- pyrite-type zinc diselenide(110) surface [Pa3̄], d_slab = 6.7 Å: PBE surface formation energy 0.35 J/m2
- Ga₃P₂As(010) surface [Cm], d_slab = 5.8 Å: PBEsol electron affinity 5.00 eV
- GeSiO4 [Pmn21], (100) surface, 8.4 Å film: PBE+D3(BJ) theoretical E_gap 1.16 eV
- Al5PAs4 [R3m], (11-20) surface, 4.0 Å film: PBE average nearest-neighbor distance 2.384 Å, distance between the top and bottom atomic planes of the slab 2.537 Å, minimum interatomic distance 2.303 Å
- Co₂Ni(0001) surface [P3̄m1], d_slab = 18.0 Å: r2SCAN E_vac − E_F 5.20 eV
- β-germanium(IV) nitride, O_N center (site 2 of 2), substituted fraction x = 1/16: LDA (remark: doubtful: it includes the strain energy of another functional's geometry) energy of substitution 0.01 eV
- ordered Ge₀.₅Si₂.₅N₄ [Pm]: LDA theoretical largest spacing between adjacent energy levels near the Fermi level 3.973 eV, theoretical highest occupied to lowest unoccupied eigenvalue gap 3.973 eV
- dhcp potassium metal(101̄0) surface, d_slab = 16.3 Å: PET-OMAD-S (machine-learned potential) surface formation energy 0.07 J/m2 [measured: K (bcc, Im-3m): mean surface energy = 0.149 J/m²]
- TlIn₂I₃, sheet: PBE VBM depth below vacuum 4.91 eV
- MgCdSTe [P3m1], (11-20) surface, 4.3 Å film: SevenNet-0 (machine-learned potential) surface formation energy 0.20 J/m2
- magnesium sulphide, (001) film, ≈10 Å thick, Mg → Sn substitution at the outermost Mg sites: PBEsol electron affinity 3.66 eV
- gamma-indium monoselenide, sheet, 3 layers thick: HSE06@PBE electron affinity 4.50 eV [measured: InSe (layered, R3m): electron affinity = 4.45 eV (few layers)]
- GaAlNAs [P3m1], Al_Ga[0] center, cell size N_atoms = 36: PBE average outward relaxation of the first-neighbor shell around the defect -0.027 Å, maximum change in position of a host atom 0.041 Å
- CoNiSi₂(010) surface [Pmn2₁], d_slab = 10.3 Å: WC density of states within about 0.2 eV of the Fermi energy 0.703 states/eV per atom
- LiPdGa₂ [Fm3̄m]: rev-vdW-DF2 theoretical E_gap 0.00 eV
- ordered Sn₀.₅Ge₀.₅Se, sheet: rev-vdW-DF2 VBM depth below vacuum 4.95 eV
- HfZr2CN2 [P-3m1], P substituting for C, 1 in 4: AM05 density of states within about 0.4 eV of the Fermi energy 0.305 states/eV per atom
- MoGeSi [I4mm], Ga_Si center, substituted fraction x = 1/9: AM05 (remark: doubtful) density of states within about 0.4 eV of the Fermi energy 0.206 states/eV per atom
- silver tetrathiophosphate(100) surface [Pmn2₁], d_slab = 3.8 Å: PBE+D3(BJ) theoretical E_gap 1.62 eV [measured: bulk Ag3PS4 (Pmn21): band gap = 2.43 eV (powder, diffuse reflectance)]
- VHfZrNbO8 [I-4]: r2SCAN (remark: doubtful: the cell and its end members may not have kept one structure) ΔE_mix vs. I4̄ VHf₂NbO₈ and I4̄ VZr₂NbO₈ 0.749 meV/atom
- TiTaC(112̄0) surface [P3m1], d_slab = 6.1 Å: PBEsol density of states within about 0.2 eV of the Fermi energy 0.800 states/eV per atom
- ordered Hf₀.₅Ti₀.₅Ge(010) surface [Amm2], d_slab = 3.8 Å: PBEsol average nearest-neighbor distance 2.657 Å, distance between the top and bottom atomic planes of the slab 2.266 Å, minimum interatomic distance 2.619 Å
- zinc-blende ZnSe [F-43m], (110) surface, 11.9 Å film: PBEsol electron affinity 3.96 eV [measured: electron affinity = 4.12 eV ((110) face, photoemission ionisation energy minus band gap)]
- CaMgSi [F-43m]: r2SCAN V/N 25.5 Å³/atom [measured: CaMgSi (Pnma): volume = 22.93 Å³/atom (296 K, diffraction)]